{"formula": "Ni₄Ti₃", "sg": "R3̄, #148", "xc": "DFT (LDA)", "density of states within about 0.4 eV of the Fermi level [states/eV per atom]": 0.860}
{"formula": "Pb3CdSSe3", "sg": "Cm", "xc": "DFT-PBEsol", "remark": "without LO-TO splitting", "highest zone-center phonon [cm-1]": 188}
{"formula": "NbTa₅As₃P₃", "sg": "P3m1, #156", "xc": "HLE17", "density of states within about 0.4 eV of the Fermi level [states/eV per atom]": 0.328}
{"formula": "rock-salt KCl", "sg": "Fm-3m", "experiment": "volume = 30.94 Å³/atom (diffraction)", "xc": "DFT-r2SCAN", "volume [Å³/atom]": 31.2}
{"formula": "Sn₁₅BeRu₈", "sg": "Imm2, #44", "xc": "DFT-PBEsol", "density of states within about 0.4 eV of the Fermi level [states/eV per atom]": 0.657}
{"formula": "Sr2OBr2", "sg": "Ibam", "xc": "DD-r²SCANH", "calculated widest gap near the Fermi level [eV]": 6.268, "calculated gap between filled and empty levels [eV]": 6.268}
{"formula": "MoCaSr₂N₄", "sg": "Pmn2₁, #31", "case": "neutral missing Sr atom (V_Sr), simulation box of 32 atoms", "xc": "DFT-r2SCAN", "mean outward shift of the defect site's first shell of neighbours [Å]": 0.102, "largest shift of a host atom [Å]": 0.309}
{"formula": "cubic CsCdCl3", "sg": "Pm-3m", "case": "neutral Cs vacancy, 40-atom cell, from the pure elements", "xc": "DFT-PBEsol", "formation energy [eV]": 5.41}
{"formula": "Co₄RhIr₃", "sg": "R3m, #160", "xc": "PET-OMat-S (machine-learned potential)", "volume [Å³/atom]": 12.9}
{"formula": "FeGdC₂", "sg": "Amm2, #38", "xc": "PBEsol+DMFT", "largest lasting moment of a d shell in the paramagnet [μB]": 0.546, "largest instantaneous moment of a d shell [μB]": 1.819, "mass enhancement of the quasiparticles": 1.525}
{"formula": "Ru5Co", "sg": "P-3m1", "case": "Ag substituting for Ru (site 5 of 5), 10% Ag", "xc": "DFT-HSE06", "density of states within about 0.4 eV of the Fermi level [states/eV per atom]": 0.580, "largest spin moment on one atom [μB]": 2.232}
{"formula": "CoFe₃Mn₂Sc₂C₂", "sg": "Fmmm, #69", "xc": "DFT-PBEsol", "mean distance from Fe to its 2 nearest neighbours [Å]": 1.899}
{"formula": "ordered Sc₀.₇₅Ga₀.₂₅N", "sg": "C2/m, #12", "case": "(010) surface, thickness t = 7.8 Å", "xc": "DFT-r2SCAN", "electron affinity [eV]": 2.67}
{"formula": "Zn₃AgAu₄Ba₂", "sg": "C222, #21", "xc": "DFT-PBEsol", "lattice constant a [Å]": 6.573, "lattice constant b [Å]": 6.652, "lattice constant c [Å]": 10.23}
{"formula": "CuNb₂CS₂", "sg": "P3m1, #156", "case": "(112̄0) surface, thickness t = 10.0 Å", "xc": "DFT-PBEsol", "work function [eV]": 4.52}
{"formula": "Sr₂BaO", "sg": "Fd3̄m, #227", "case": "La replacing Sr (La_Sr), substituted fraction x = 1/16", "xc": "DFT-PBEsol", "remark": "doubtful: the moment doesn't fit the electron count, so bands are partly filled on this k-mesh", "net spin moment of the cell [μB]": 0.618, "largest spin moment on one atom [μB]": 0.040}